Calculated properties

| compound | symmetry | method | mean atomic volume [A^3/atom] | expt. |
|---|---|---|---|---|
| BaPtNiAl5 | Imm2 | GGA-PBEsol | 18.7 | - |
| Co2Pt3Cu | P4/mmm, No. 123 | SevenNet-0 (machine-learned potential) | 13.7 | - |
| Nb4CoIr3Pb4 | P-43m, No. 215 | r2SCAN meta-GGA | 20.1 | - |
| Cd2Si2As3P | C2, No. 5 | r2SCAN meta-GGA | 23.2 | - |
| LaNiCu2 | P-1, No. 2 | GGA-PBEsol | 16.5 | - |
| La2RhAl4Ge2 | I4/mmm, No. 139 | GGA-PBEsol | 20.4 | - |
| Zr5C4 | R-3m, No. 166 | r2SCAN meta-GGA | 14.6 | - |
| Ba2Pt2Au2BiAsSb2 | Pm, No. 6 | GGA-PBEsol | 24.3 | - |
| BaCdCu4O6 | C2/m, No. 12 | MACE-MPA-0 (machine-learned potential) | 13.8 | - |
| FeNi2 | I4_1/amd, No. 141 | r2SCAN meta-GGA | 11.0 | - |
| NpCu2Ge2 | I4/mmm, No. 139 | GGA-PBEsol | 16.3 | - |
| Nb3MoRu2 | P4/mmm, No. 123 | GGA-PBEsol | 15.7 | - |
| PtPd2Te3Se3 | R3, No. 146 | rVV10 | 23.6 | - |
| Pd3Tl2Se2 | R-3m, No. 166 | rMS-RPBEl | 21.3 | - |
| lead metastannate | C2/m, No. 12 | SevenNet-l3i5 (machine-learned potential) | 16.3 | PbSnO3 (Fd-3m): volume 15.39 Å³/atom (diffraction) |
| RbLiZnO2 | I-4m2, No. 119 | SevenNet-l3i5 (machine-learned potential) | 14.8 | - |
| dinickel boride | I4/mcm, No. 140 | HSE06 hybrid DFT | 8.5 | volume 8.82 Å³/atom (diffraction) |
| Hg3Zn2Te5 | C2, No. 5 | GGA-PBEsol | 31.6 | - |
| Hf3RhAu2Al3 | P-62m, No. 189 | PET-MAD-S 1.6 (machine-learned potential) | 17.5 | - |
| Ba2AuSi | R3m | GGA-PBEsol | 37.2 | - |
| MoRu2Ni2 | Fmm2 | HSE06 hybrid DFT | 12.6 | - |
| MgLa2VO6 | R-3, No. 148 | PET-OMat-S (machine-learned potential) | 12.3 | - |
| beta-Sr2GeN2 | - | r²SCAN+rVV10 | 18.6 | Sr2GeN2 (P42/mbc): volume 18.74 Å³/atom (diffraction) |
| CdHgZn2S4 | Cm, No. 8 | PET-OMAD-S (machine-learned potential) | 22.0 | - |